tetragonal iron antimonate [I4₁md], temperature: 300
functional: Boltzmann equation in PET-OMat, on a structure that the potential relaxed and DFT didn't
wave-like tunneling fraction of κ_L at room temperature from the Boltzmann transport equation with a machine learning potential: 3.05 %
four-phonon scattering fraction for heat-carrying phonons at room temperature (BTE, MLIP): 3.2 %
mean free path above which phonons carry half of the heat at room temperature (Boltzmann transport, machine-learned potential): 64.0 nm
κ_L along a at room temperature (MLIP, BTE): 17.59 W/(m·K)
lattice thermal conductivity κ_b at room temperature from BTE calculations with an ML potential: 17.59 W/(m·K)
κ_L,c(300 K) from MLIP + phonon BTE: 24.93 W/(m·K)

hexagonal germanium arsenide [P6₃/mmc]
functional: HSE06+D3
calculated energy gap: 0.00 eV
experimental value: GeAs (monoclinic layered, C2/m): band gap 0.8 eV (single crystal, 77 K, scanning tunnelling spectroscopy)

tetragonal BeGeB₂N₄ [I4̄2m], temperature: 300
functional: DFT (r2SCAN)
lattice thermal conductivity along the most conductive direction at room temperature (BTE, r2SCAN): 123.42 W/(m·K)
r2SCAN-BTE orientationally averaged lattice thermal conductivity at room temperature in the isotopically pure limit: 134.43 W/(m·K)
Γ_4ph/Γ_total of heat-carrying phonons at room temperature (r2SCAN, BTE): 1.1 %
Λ_50 at room temperature (phonon BTE, r2SCAN): 380.7 nm
a-axis lattice thermal conductivity at room temperature (r2SCAN, phonon BTE): 112.35 W/(m·K)
lattice thermal cond. κ_latt ∥ b (T = 300 K, r2SCAN, Boltzmann eq.): 112.35 W/(m·K)

orthorhombic K₅InS₄ [Pbca], temperature: 300
functional: Boltzmann equation in r2SCAN+rVV10
average frequency-normalised phonon broadening at room temperature from r2SCAN including dispersion interactions: 5.2 %
coherence fraction κ_C/(κ_P + κ_C) at room temperature in vdW-corrected r2SCAN: 54 %

tetragonal KTlIn₂Te₄ [I422], temperature: 300
functional: derived from AMSET without the carriers' screening of phonons (r2SCAN's bands fitted to HSE06's, with spin-orbit coupling), and from the phonons' Boltzmann equation (r2SCAN+rVV10)
n-type zT_max at 600 K with κ_lat extrapolated from 300 K: 1.09

CdGa3SiP5 [C2221]
functional: DFT (r2SCAN)
calculated minimum direct band gap: 1.71 eV

Ag2Al2Te3S [C2]
functional: r2SCAN+rVV10
shear modulus μ: 17 GPa
Young's modulus (Y): 46 GPa

monoclinic PdSiSe₃ [C2/m]
functional: r2SCAN+rVV10
K_0: 26 GPa

rhombohedral magnesium orthotellurate [R3̄], temperature: 300
functional: Boltzmann equation in PET-MAD, on a structure that the potential relaxed and DFT didn't
orientationally averaged κ_ph at room temperature from the BTE with MLIP force constants: 7.98 W/(m·K)
κ_ph at room temperature along the most thermally conductive direction, from the BTE using a machine learning potential (MLP): 8.23 W/(m·K)
MLIP-BTE phonon thermal conductivity at room temperature, minimised over all directions: 7.49 W/(m·K)
anisotropy factor κ_lat(max)/κ_lat(min) at room temperature from the BTE with MLIP force constants: 1.10
average lattice thermal conductivity without isotope scattering at room temperature from the Boltzmann transport equation with a machine-learned interatomic potential: 8.08 W/(m·K)
average phonon linewidth-to-frequency ratio at room temperature from the Boltzmann transport equation with a machine-learned interatomic potential: 1.68 %

orthorhombic Hf₃ON [Fddd], (012) facet
functional: DFT-PBEsol
work function φ: 3.20 eV

orthorhombic ThAsTe₂ [Cmcm]
functional: r2SCAN+rVV10
ΔH_f: -0.97 eV per atom

rhombohedral Rb₈AuIn₁₁ [R3̄c]
functional: DFT (r2SCAN)
remark: the magnetic order is undecided
total magnetic moment per atom: 0.05 μ_B/atom

tetragonal ordered InAs₀.₂P₀.₈ [I4̄], (100) facet
functional: r2SCAN+rVV10
γ_surf: 0.99 J/m²

fluorite-type copper dialuminide
functional: DFT-PBEsol
shear modulus μ: 58 GPa
Young's modulus (Y): 148 GPa
experimental value: CuAl2 (I4/mcm): shear modulus 41.4 GPa (4.2 K, ultrasonic pulse-echo); CuAl2 (theta phase, I4/mcm): Young's modulus 109.9 GPa (4.2 K, pulse-echo-overlap ultrasound)

monoclinic Ag₃CuO₄ [C2/c]
functional: r2SCAN+U
ρ: 7.49 g/cc
energy above the convex hull of competing phases: 29 meV per atom
DOS at E_F: 0.06 per eV per atom

tetragonal BeAl₂GeN₄ [I4̄2m]
functional: DFT (r2SCAN)
clamped-ion permittivity ε_∞ computed with the r2SCAN functional: 4.57

orthorhombic K₂MgS₂ [Ibam], temperature: 300
functional: DFT (r2SCAN)
lattice thermal conductivity along the most conductive direction at room temperature (BTE, r2SCAN): 2.25 W/(m·K)
r2SCAN-BTE orientationally averaged lattice thermal conductivity at room temperature in the isotopically pure limit: 1.63 W/(m·K)
Γ_4ph/Γ_total of heat-carrying phonons at room temperature (r2SCAN, BTE): 13.5 %
Λ_50 at room temperature (phonon BTE, r2SCAN): 8.0 nm
a-axis lattice thermal conductivity at room temperature (r2SCAN, phonon BTE): 1.44 W/(m·K)
lattice thermal cond. κ_latt ∥ b (T = 300 K, r2SCAN, Boltzmann eq.): 1.16 W/(m·K)

Zn3MoO4 [P42/mmc]
functional: r2SCAN+U
average volume per atom: 12.4 Å3/atom

triclinic ScAsS₄ [P1̄]
functional: an independent-particle absorption spectrum (r2SCAN, shifted to HSE06's gap)
calculated absorption onset relative to the band gap: 0.19 eV

trigonal Ni₂MnS₃ [P3̄m1]
functional: DFT (r2SCAN)
total magnetic moment per atom: 0.00 μ_B/atom

cubic La₄PtGa₁₂ [Im3̄m]
functional: linear response in r2SCAN
electron-phonon coupling constant: 0.38

orthorhombic cobalt ditelluride
functional: DFT (r2SCAN)
shear modulus μ: 45 GPa
Young's modulus (Y): 113 GPa

RhSn [P6/mmm]
functional: DFT (r2SCAN)
ΔH_f: -0.47 eV per atom

FeNi7 [Fm-3m]
functional: DFT-PBEsol
ρ_ph(300 K) along the most conductive axis: 2.03 μΩ cm
mean spin polarization of the phonon-limited electrical conductivity: 87 %
absolute value of the average spin polarisation of the phonon-limited current: 87 %
maximum current spin polarization in any direction (electron–phonon scattering only): 87 %